RbNiSe2 in I-4m2 | OFR2 | calculated band gap 0.00 eV
LaNi2AsN in Cmcm | HSE06 | calculated band gap 0.00 eV [lab value: band gap 0 eV (metallic, no gap)]
BaSe2 in C2/m | GGA-PBEsol (remark: doubtful: the k-mesh, or the interpolation on it, may be too coarse) | calculated band gap 0.00 eV
ordered Mg0.5Cd0.25Zn0.25Se in Cm, (001) in-plane biaxial strain of -1.6% | HSE06 | calculated band gap 2.59 eV
Mg6ZnO7 in R-3m | HSE06 | calculated band gap 5.40 eV
CsK2TlCl4 in P2/m, +2.4% biaxial strain in the (001) plane | HISS | calculated band gap 5.49 eV
Mg3Cd3S4Te2 in P3m1, on the lattice of Mg3Zn3S4Te2 | MS0 | calculated band gap 1.05 eV
Sc3AsS2 in Immm | HSE06 | calculated band gap 0.00 eV
YLiSTe in R-3m | LDA | calculated band gap 1.86 eV
Pb4CdSTe4 in R-3m, external pressure of 4 GPa | CAM-B3LYP | calculated band gap 2.82 eV
InLaTe2 in R3m | RS-DDH | calculated band gap 0.99 eV
GeS2 in Fdd2 | PBEsol+D3 | calculated band gap 2.37 eV [lab value: GeS2 (amorphous): optical gap 3.07 eV (298 K, Tauc gap)]